Compound; Symmetry; System; Method; Remark; Result; expt.
CdF₈Ni₂; I422, no. 97; -; PBE+U; -; net spin moment 0.18 μB/atom; -
CGeTiW; R3m, no. 160; -; PET-MAD-S 1.6 (machine-learned potential); -; compression modulus 146 GPa; -
GeSe; -; sheet, +3% biaxial strain in its plane; GGA-PBE; -; calculated band gap E_g 1.14 eV; -
hcp Ni; P6₃/mmc, no. 194; -1.6% uniaxial strain parallel to [11̄00]; GGA-PBEsol; doubtful; mean carrier speed at the Fermi energy 2.006 10⁵ m/s; -
ZrAu2; I4/mmm; -; r2SCAN meta-GGA; -; "density of states N(E) averaged over approximately E_F ± 0.2 eV 0.549 states/eV per atom; mean carrier speed at the Fermi energy 2.571 10⁵ m/s"; -
rhombohedral LaAlO3; R-3c; -; GGA-PBEsol; doubtful: the cell is unstable against strain in DFT; "elastic stiffness coefficient c11 266.1 GPa; elastic stiffness coefficient c12 219.1 GPa; elastic stiffness coefficient c13 97.12 GPa; elastic stiffness coefficient c33 407.6 GPa; elastic stiffness coefficient c44 88.48 GPa"; C11 337 GPa (Brillouin scattering and ultrasound), C12 151 GPa (Brillouin scattering and ultrasound), C13 93 GPa (Brillouin scattering and ultrasound), C33 411 GPa (Brillouin scattering and ultrasound), C44 121 GPa (Brillouin scattering and ultrasound)
CdO₃Sn₂; C2/m, no. 12; +1.2% uniaxial strain parallel to [010]; r2SCAN meta-GGA; -; volume per atom 17.8 Å³ per atom; -
1T-PdTe₂; -; +2% (0001) biaxial strain; RPBE; -; "density of states N(E) averaged over approximately E_F ± 0.2 eV 0.507 states/eV per atom; strain energy per atom 6.486 meV/atom; average in-plane stress (tensile positive) 1.913 GPa"; -
Sb2POBr; P4/nmm; on the lattice of Sb2POCl; GGA-PBEsol; -; density of states N(E) averaged over approximately E_F ± 0.2 eV 0.178 states/eV per atom; -
ordered In₀.₂₅Sc₀.₅Al₀.₂₅N; P4̄m2, no. 115; +1.5% (001) biaxial strain; AM05; -; calculated E_g^dir 1.800 eV; -
PI3; R-3; -; rev-vdW-DF2; -; directionally averaged hole effective mass (harmonic mean) 1.488 m_0; -
ThCr2Si2-type As₂BaPd₂; I4/mmm, no. 139; -; GGA-PBE; -; density of states N(E) averaged over approximately E_F ± 0.2 eV 0.463 states/eV per atom; -